{"formula": "zinc-blende GaN", "sg": "F-43m", "xc": "PBEsol", "volume [Å³ per atom]": 11.4, "experiment": "GaN (P63mc): volume = 11.52 Å³/atom (diffraction)"}
{"formula": "MoRu", "sg": "P-6m2", "case": "+1.2% biaxial strain in the (0001) plane", "xc": "PBEsol", "volume [Å³ per atom]": 14.5}
{"formula": "wurtzite lithium chloride", "case": "under uniaxial strain of +1.6% in the [0001] direction", "xc": "RPBE", "volume [Å³ per atom]": 22.8, "experiment": "unstrained LiCl (Fm-3m): volume = 17.00 Å³/atom (diffraction)"}
{"formula": "B2 RuAl", "sg": "Pm-3m", "case": "-1% uniaxial strain along [111]", "xc": "PET-OMAD-S (machine-learned potential)", "volume [Å³ per atom]": 13.1, "experiment": "unstrained RuAl (Pm-3m): volume = 13.39 Å³/atom (diffraction)"}
{"formula": "cobalt (Co)", "sg": "Fm3̄m", "case": "starting from cubic close packing", "xc": "MEAM (force field)", "volume [Å³ per atom]": 11.1, "experiment": "volume = 11.13 Å³/atom (diffraction)"}
{"formula": "GeSi", "sg": "P6₃/mmc", "xc": "PBE", "volume [Å³ per atom]": 18.4}
{"formula": "Ni₂O₆Sr₃", "sg": "R3̄c", "xc": "PBE+U", "volume [Å³ per atom]": 13.1}
{"formula": "HfNiSi₄", "sg": "Amm2", "case": "at 4 GPa", "xc": "PW91", "volume [Å³ per atom]": 14.3}
{"formula": "AlCu", "sg": "Pm3̄m", "xc": "PBEsol", "volume [Å³ per atom]": 12.9, "experiment": "AlCu (C2/m): volume = 14.03 Å³/atom (diffraction)"}
{"formula": "Al₃C₃In", "sg": "P6̄m2", "xc": "PBEsol", "volume [Å³ per atom]": 13.5}
{"formula": "MgIn3", "sg": "Pm-3m", "xc": "PET-OMat-S (machine-learned potential)", "volume [Å³ per atom]": 25.3}
{"formula": "Co₂Fe₄NiPt", "sg": "C2/m", "case": "-1% equibiaxial strain in (001)", "xc": "EAM (force field)", "volume [Å³ per atom]": 11.4}
{"formula": "eta-AuSn₄", "sg": "Ccce", "case": "-2.25% equibiaxial strain in (001)", "xc": "PBE+D3(BJ)", "volume [Å³ per atom]": 24.6, "experiment": "unstrained AuSn4 (Aea2): volume = 24.84 Å³/atom (diffraction)"}
{"formula": "CPbSnTa", "sg": "P3m1", "xc": "r2SCAN+rVV10", "volume [Å³ per atom]": 21.0}
{"formula": "PbNi2O3", "sg": "Cmmm", "xc": "r2SCAN", "volume [Å³ per atom]": 13.5}
{"formula": "Ni₇Si₄", "sg": "P6̄m2", "case": "+0.5% equibiaxial strain in (0001)", "xc": "LDA", "volume [Å³ per atom]": 10.9}